| formula | symmetry | system | experiment | method | result |
|---|---|---|---|---|---|
| ThSbN | I4/mmm | wavelength: 1064, thickness: 10 | - | r2SCAN, from the optical spectrum | plasma energy of the free electrons 5.27 eV |
| YIr intermetallic | P2<sub>1</sub>3 | spin-restricted | YIr (Pm-3m): formation enthalpy -132 kJ/mol (powder, direct synthesis calorimetry at 1473 K) | r²SCAN | energy of formation -0.6 eV per atom |
| lanthanum fluoride LaF<sub>3</sub> | R-3c | - | LaF3 (P-3c1): formation enthalpy -421 kcal/mol (298 K) | r2SCAN+rVV10 | energy of formation -4.4 eV per atom |
| potassium niobium nitride KNbN<sub>2</sub> | I-42d | - | - | r²SCAN | volume 18 Å³ per atom |
| KBaP | F-43m | temperature: 300, doping: 20 | - | r2SCAN's bands with HSE06's correction to the gap (with spin-orbit coupling) | calculated band gap with spin-orbit coupling, negative for an overlap 1.78 eV |
| MgHSCl | Pmn2<sub>1</sub> | - | - | r²SCAN | density 2.20 g/cm³; energy above competing phases -4 meV/atom; cohesive energy 3.37 eV/atom |
| D024 Pd<sub>3</sub>Ti | - | - | - | r2SCAN, from the Fermi surface | mean plasma frequency 2.39 eV |
| MgCu<sub>2</sub>Al intermetallic | Fm-3m | wavelength: 250, thickness: 10 | - | PBEsol | yellowness b* -5; chroma C* 6; share of sunlight that a flat surface absorbs 27 %; transmittance of daylight through a film 10 nm thick 10 %; width of the hyperbolic range of photon energy 0.00 eV; contrast of the reflectance between polarisations at 250 nm 0 points |
| CrSiSe3 | R-3 | - | - | r2SCAN+rVV10 | density-of-states mass of the electrons 3.87 mₑ; electron mass in the lightest direction 0.82 mₑ; electron mass in the heaviest direction 3.11 mₑ; electrons' distance to the next band at their edge 0.46 eV; density-of-states mass of the holes 2.40 mₑ; hole mass in the lightest direction 0.51 mₑ |
| manganese arsenide Mn<sub>3</sub>As<sub>2</sub> | Pn-3m | - | Mn3As2 (C2/m): saturation moment per atom 0.1938 μB (magnetometry) | r²SCAN | net moment 0.0 μB per atom |
| Ca<sub>4</sub>PdCd<sub>3</sub> intermetallic | Im-3m | - | - | r²SCAN | resistivity at 300 K 15 μΩ cm |
| lead iodide PbI<sub>2</sub> | I4<sub>1</sub>/amd | - | PbI2 (hexagonal, P-3m1): band gap 2.32 eV (298 K) | HSE06 | calculated band gap 2.4 eV |